First-principles data

HSE06@PBE run on Ga8As7P [P3m1, no. 156] finished: calculated band gap = 1.34 eV
r2SCAN run on In2Ga2P3As [Cm], on the lattice of In2Ga2P3Sb finished: calculated band gap = 0.73 eV
PBE run on FeCo2Mn [Pmmm, no. 47] finished: calculated band gap = 0.00 eV
GW (G0W0 from PBE) run on AlGa2P3 [I-4m2, no. 119], (001) plane strained biaxially by +3%, remaining dimensions unchanged finished: calculated band gap = 2.06 eV
HSE06 run on BaPbTi2O6 [Pm, no. 6] finished: calculated band gap = 3.12 eV
HSE06@PBE run on SnGe6SeTe6 [Cm, no. 8], uniaxial strain ε = +3% along [100] finished: calculated band gap = 0.62 eV
GFN1-xTB (tight binding) run on Si6Ge5C [Cm] finished: calculated band gap = 0.15 eV
PBE0@PBE run on defect chalcopyrite CdAl2Se4, (001) biaxial strain, ε = +0.8% finished: calculated band gap = 3.66 eV; vs observed: unstrained CdAl2Se4 (I-4): band gap 3.08 eV (13 K, optical energy gap)
GW (G0W0 from PBE) run on InScO3 [P3m1, no. 156] finished: calculated band gap = 3.09 eV
rev-vdW-DF2 run on Sn2SbAuTe5 [P3m1, no. 156], with the lattice vectors of Ge2SbAuTe5 finished: calculated band gap = 0.00 eV
r²SCAN+rVV10 run on Nb3N2 [R-3m, no. 166], (0001) biaxial strain, ε = +3% finished: calculated band gap = 0.00 eV
LDA run on WMoO6 [P4cc], -1.5% biaxial strain in the (001) plane finished: calculated band gap = 0.80 eV